| formula | symmetry | case | theory | V/N [Å^3/atom] | experimental value |
|---|---|---|---|---|---|
| rhombohedral Y2Ru3Pt | R-3m | - | SevenNet-0 (machine-learned potential) | 18.2 | - |
| tetragonal AgHg2AlTe4 | I-42m | at 1.5 GPa | hybrid DFT (HSE06) | 32.0 | - |
| tetragonal Rh2PtAl3 | P4/mmm | - | DFT (r2SCAN) | 13.6 | - |
| rhombohedral Al4GaPAs4 | R3m | - | BEEF-vdW | 23.2 | - |
| monoclinic Sn2Si3Se6 | C2 | - | DFT (r2SCAN) | 24.1 | - |
| Pt4Al3GaGe4 | P-43m | - | hybrid DFT (HSE06) | 17.4 | - |
| trigonal InSiTe3 | P-31m | under biaxial strain of +2.4% in the (0001) plane | DFT (LDA) | 30.2 | - |
| 1T-MnO2 | P-3m1 | - | r2SCAN+rVV10 | 10.4 | MnO2 (P42/mnm): volume 9.30 Å³/atom (diffraction) |
| tetragonal ZnInGaS4 | I-4 | - | hybrid DFT (HSE06) | 22.7 | - |
| tetragonal TiVAl2 | I4/mmm | - | PET-MAD-S 1.6 (machine-learned potential) | 15.3 | - |
| In3BN2P2 | P-4m2 | - | DFT-PBEsol | 16.5 | - |
| monoclinic Pt2Cu3 | C2/m | - | r2SCAN+rVV10 | 13.0 | - |
| trigonal GaAl2NP2 | P3m1 | under biaxial strain of +0.5% in the (0001) plane | hybrid DFT (HSE06) | 17.0 | - |
| monoclinic Tl7Sn3 | C2/m | - | DFT (r2SCAN) | 29.6 | - |
| orthorhombic TaVGa2 | Amm2 | under biaxial strain of +1.6% in the (001) plane | DFT (r2SCAN) | 15.6 | - |
| tetragonal VNb2 | I4/mmm | - | DFT (r2SCAN) | 16.5 | - |
| rhombohedral Mg5S4Se | R3m | - | DFT (r2SCAN) | 23.4 | - |
| Ti2ZnSn | I-4m2 | - | DFT (LDA) | 16.4 | - |
| orthorhombic In4GaAsSb4 | Imm2 | - | DFT-PBEsol | 32.1 | - |
| monoclinic MgZn2CdTe2Se2 | Pm | - | DFT-PBEsol | 27.6 | - |
| orthorhombic Hf3Ti2In | Cmmm | at 3 GPa | MS-PBEl | 19.6 | - |
| trigonal Sn4Si3C | P3m1 | under biaxial strain of +0.75% in the (0001) plane | DFT-PBEsol | 24.4 | - |
| monoclinic Ba2Cu2STeSe | Cm | under biaxial strain of -1% in the (001) plane | DFT-PBEsol | 24.7 | - |
| trigonal TiZr3SSe7 | P3m1 | under biaxial strain of +1% in the (0001) plane | r2SCAN+D3(BJ) | 24.7 | - |
| cubic Cs2SnH6 | Fm-3m | - | DFT (r2SCAN) | 19.9 | - |
| Ni4AuAl3 | P4/mmm | - | DFT (r2SCAN) | 12.3 | - |
| Sb2Te3 | P-3m1 | - | optB86b-vdW | 33.4 | Sb2Te3 (R-3m): volume 31.24 Å³/atom (diffraction) |
| tetragonal SrCu2Te2 | I4/mmm | - | DFT (r2SCAN) | 24.4 | - |
| tetragonal Y2LuAlO | P4/mmm | - | DFT (r2SCAN) | 20.5 | - |
| rhombohedral BeHg3S2Te2 | R3m | - | DFT-PBEsol | 26.6 | - |
| orthorhombic TaNb2Mn3Co3Ga3 | Imm2 | - | DFT (r2SCAN) | 12.8 | - |
| monoclinic Ga4Al2N4SbP | Cm | - | SOGGA | 14.3 | - |